Calculated properties

Y2Fe3Rh (R-3m) by r²SCAN -> average volume per atom 17 A^3/atom
calcium nickel ruthenium boride CaNi₂RuB₂ (P6/mmm) by r²SCAN -> total magnetic moment per atom 0.0 μB per atom
titanium vanadium arsenide TiVAs (I4/mmm), temperature: 300 by PET-MAD, anharmonic (SCPH), static frequency at 300 K, on a structure that the potential relaxed and DFT didn't -> lowest static optical phonon frequency at Γ (SCPH, ML potential, 300 K) 128 1/cm
GeNbSb (P4/nmm) by r²SCAN -> density 8.31 g/cc, decomposition energy (negative if stable) -47 meV per atom, E_coh per atom 4.66 eV per atom, DOS at E_F 0.23 per eV per atom
sodium magnesium sulfide Na₆MgS₄ (P6₃mc) by r²SCAN -> computed minimum direct band gap 3.17 eV
Sr(ClO₃)₂ (strontium chlorate) (Fdd2) by DD-r²SCANH with spin-orbit coupling -> minimum direct energy gap less the fundamental gap with the dielectric-dependent hybrid DD-r²SCANH 0.14 eV
K2UTcO6 (Fm-3m), pH: 7 by a Pourbaix diagram (r²SCAN, with tabulated energies of ions and oxides) -> aqueous decomposition free energy ΔG_pbx at 1.23 V and pH 7 0.31 eV per atom, proportion of atoms other than O and H forming aqueous or gaseous species at 1.23 V and pH 7 75 %
Ag₃SbS₃ (silver thioantimonite) (P6₃) by r²SCAN+rVV10 -> total magnetic moment per atom 0.0 μB per atom
tantalum nickel selenide Ta₃Ni₅Se (P4/nmm) by r²SCAN+rVV10 -> formation enthalpy -0.3 eV per atom
As₅Ni₃Te (Pmn2₁) by r²SCAN -> formation enthalpy -0.2 eV per atom
WCl₃ (tungsten(III) chloride) (R3̄) by HSE -> Heyd–Scuseria–Ernzerhof (HSE06) energy gap E_g 3.28 eV
Ba2CoNbO6 (R-3m) by r²SCAN -> density 6.54 g/cc, E_coh per atom 5.95 eV per atom
Ni2SnSeS3 (Amm2) by r²SCAN -> site magnetic moment (max.) 1.28 Bohr magnetons, volume magnetization μ_0M 0.00 T, energetic preference for ferromagnetism over the lowest-lying alternative ordering -320 meV per magnetic atom
titanium nickel arsenide Ti₂NiAs (R3m) by GGA-PBE -> formation enthalpy -0.4 eV per atom
Cl₅NbRb₂S (I4mm) by r²SCANh -> total magnetic moment per atom 0.0 μB per atom
lanthanum platinum boride LaPt₄B₄ (P4₂/n) by r²SCAN -> average volume per atom 14 A^3/atom